As measured, unstrained Ca1 Ge2 O5 (P-1) has a volume of 11.35 Å³/atom (diffraction).
Q: What does GGA-PBE give for triclinic Ca1 Ge2 O5 [P-1] (+1.5% uniaxial strain parallel to [010])?
A: The average volume per atom is 11.9 A^3/atom.

Task: estimate the GGA-PBEsol result for YScAlN3 [P3m1] (+1% biaxial strain in the (0001) plane).
Answer: lowest zone-center optical phonon frequency (negative if imaginary) 144.9 cm-1

Task: estimate the r2SCAN+SOC result for rhombohedral C1 N1 Ti1 W1 [R3m] (remark: doubtful: it includes the strain energy of another functional's geometry).
Answer: heat of formation -0.78 eV atom⁻¹

Q: What does DFT-LDA give for InAlPAs [R3m]?
A: The calculated E_gap is 1.18 eV.

Q: What does Stillinger-Weber (force field) give for trigonal Hg1 S2 Zn1 [P3m1]?
A: The elastic stiffness coefficient c44 is 22.89 GPa, the Hill-averaged Poisson ratio is 0.352, the vL (polycrystal) is 4.469 km s⁻¹, the transverse elastic wave velocity in the polycrystal is 2.136 km s⁻¹ and the Debye temperature from elastic constants is 253.9 K.

Task: estimate the MACE-MPA-0 (machine-learned potential) result for YTi2NbO8 [I-4] (remark: without LO-TO splitting).
Answer: highest-frequency Γ mode without LO–TO splitting 737 cm-1

Q: What does GGA-PBE give for rhombohedral As2 Ga7 P5 [R3m] ((10-10)-plane biaxial strain: +1.5%)?
A: The unit-cell parameter c is 68.57 angstrom, the theoretical density is 4.252 g/cm³, the nearest-neighbor distance averaged over all atoms is 2.413 angstrom, the shortest P–neighbor distance in the first coordination shell is 2.406 angstrom, the maximum first-shell bond length around phosphorus is 2.424 angstrom and the strain perpendicular to the (10-10) plane is -0.775 %.

Task: estimate the GGA-PBEsol result for an atomically thin sheet of Ge1 Se4 Sn1 (biaxially strained in plane by +2.4%).
Answer: nearest-neighbor distance averaged over all atoms 2.613 angstrom, thickness d from the bottommost to the topmost atom 3.061 angstrom, shortest Ge–neighbor distance in the first coordination shell 2.580 angstrom and maximum first-shell bond length around germanium 2.614 angstrom

Q: What does GGA-PBE give for hexagonal Se4 Ta1 W1 [P-6m2]?
A: The DOS near EF (about ±0.2 eV) is 0.417 states/eV per atom.

Experiment gives ZnTe (F-43m) a bulk modulus of 52 GPa.
Q: What does GGA-PBEsol give for wurtzite ZnTe [P63mc]?
A: The K0 is 50 GPa.

Q: What does PET-MAD-S 1.6+D3(BJ) (machine-learned potential) give for tetragonal Al2 In1 Sb3 [I-4m2]?
A: The K0 is 49 GPa.

Q: What does GGA-PBEsol give for an atomically thin sheet of Hf2 Se6 Ti1 (uniaxial strain εyy = -2%, y in-plane and ⊥ shortest lattice vector)?
A: The nearest-neighbor distance averaged over all atoms is 2.576 angstrom, the thickness d from the bottommost to the topmost atom is 3.156 angstrom, the shortest Se–neighbor distance in the first coordination shell is 2.557 angstrom, the maximum first-shell bond length around selenium is 2.646 angstrom and the in-plane lateral strain is 0.397 %.

Q: What does GGA-PBE give for monoclinic As3 Ga2 In4 Sb3 [C2] (remark: doubtful: it includes the strain energy of another functional's geometry)?
A: The heat of formation is -0.19 eV atom⁻¹.

Q: What does SCAN give for tetragonal Al1 La2 Ni1 O6 [P4/mmm] (remark: doubtful)?
A: The DOS near EF (about ±0.2 eV) is 0.069 states/eV per atom, the spin polarization near EF is 99.32 % and the largest local magnetic moment (spin contribution) is 1.021 Bohr magnetons.

Q: What does GGA-PBEsol give for trigonal Hg2 S3 Sn1 [P-3m1]?
A: The DOS near EF (about ±0.2 eV) is 0.207 states/eV per atom, the G_VRH is 21.81 GPa, the modulus of elasticity (Hill average) is 59.65 GPa, the elastic stiffness coefficient c11 is 106.8 GPa, the elastic stiffness coefficient c12 is 61.55 GPa and the elastic stiffness coefficient c13 is 59.74 GPa.

Q: What does optB88-vdW give for trigonal Hf1 Se1 Te1 [P-3m1] (+1.5% [1-100]/[11-20] shear strain)?
A: The DOS near EF (about ±0.4 eV) is 0.172 states/eV per atom, the ΔE vs. the undeformed cell is 0.769 meV per atom and the shear stress is 0.575 GPa.

Task: estimate the optB88-vdW result for an atomically thin sheet of S2 Sn1.
Answer: calculated smallest valence-to-conduction band gap at the same k-point 1.635 eV

Task: estimate the r²SCAN result for orthorhombic Hf1 O8 Ti1 Zr2 [Cmm2] ((001)-plane biaxial strain: -3%).
Answer: maximum first-shell bond length around oxygen 2.117 angstrom and strain perpendicular to the (001) plane 2.157 %

Task: estimate the GGA-PBEsol result for rhombohedral Ag1 Ga1 [R-3m].
Answer: theoretical density 8.900 g/cm³, nearest-neighbor distance averaged over all atoms 2.789 angstrom, lattice constant a 2.941 angstrom, unit-cell parameter c 13.27 angstrom and average nearest-neighbor distance at the 12-coordinate Ga site 2.865 angstrom

Task: estimate the optB88-vdW result for 4H-Au.
Answer: DOS near EF (about ±0.2 eV) 0.276 states/eV per atom

Q: What does GGA-PBEsol give for trigonal As1 Ga2 In1 P2 [P3m1]?
A: The calculated smallest valence-to-conduction band gap at the same k-point is 0.184 eV.

Q: What does GGA-PBE give for Li3CuF6 [P21/c]?
A: The minimum Cu–neighbor distance d_min is 1.918 angstrom.

Task: estimate the GGA-PBEsol result for orthorhombic Cr1 Fe1 Pt2 [Pmmm].
Answer: total magnetic moment per atom 0.00 μ_B/atom

Task: estimate the MACE-MPA-0 (machine-learned potential) result for tetragonal Ge1 Pb2 Sn1 [P-4m2].
Answer: elastic stiffness coefficient c44 8.98 GPa, Hill-averaged Poisson ratio 0.376, vL (polycrystal) 2.359 km s⁻¹, transverse elastic wave velocity in the polycrystal 1.051 km s⁻¹ and Debye temperature from elastic constants 107.4 K